First-principles data

BaZn2Sb2 (P-3m1, no. 164) by hybrid DFT (HSE06) => computed min. direct gap 0.28 eV
TmBO3 (P-62c) by PBE0 (remark: 4f levels left out) => computed min. direct gap 6.59 eV
SrCaMn2Bi2H2 (P3m1) by hybrid DFT (HSE06) => computed min. direct gap 1.79 eV, ρ 5.93 g/cm³, signed distance to the hull of all other phases (positive above) 74 meV per atom
CdP2 (Pna21, no. 33) by r2SCANh => computed min. direct gap 2.42 eV, ρ 4.14 g/cm³, signed distance to the hull of all other phases (positive above) -47 meV per atom; vs observed: density = 4.19 g/cm³ (α, single crystal, directly measured density); CdP2 (P43212): band gap = 2.02 eV (single crystal, 293 K)
KNa5AlAs3 (P21/c, no. 14) by hybrid DFT (HSE06) => computed min. direct gap 1.11 eV
ZrWO4 (C2/m, no. 12) by r2SCAN+U => computed min. direct gap 1.75 eV
SrCeHf2O7 (Imma) by hybrid DFT (HSE06) => computed min. direct gap 2.74 eV, computed band gap including spin-orbit coupling 2.55 eV
Tl5SrTiNbSe8 (P21, no. 4) by hybrid DFT (HSE06) => computed min. direct gap 2.37 eV, computed band gap including spin-orbit coupling 2.25 eV
zinc-blende SnC (F-43m, no. 216) by HSE06+D3 => computed min. direct gap 1.80 eV, computed band gap including spin-orbit coupling 1.78 eV, ρ 7.01 g/cm³, signed distance to the hull of all other phases (positive above) 716 meV per atom
TlGdTi2O6 (Pmn21, no. 31) by hybrid DFT (HSE06) => computed min. direct gap 1.18 eV, computed band gap including spin-orbit coupling 1.16 eV
CdTe (Pa-3, no. 205) by hybrid DFT (HSE06) => computed min. direct gap 0.87 eV; vs observed: CdTe (zincblende, F-43m): band gap = 1.56 eV (300 K)
Mg3Sb2 (P213, no. 198) by hybrid DFT (HSE06) => computed min. direct gap 2.15 eV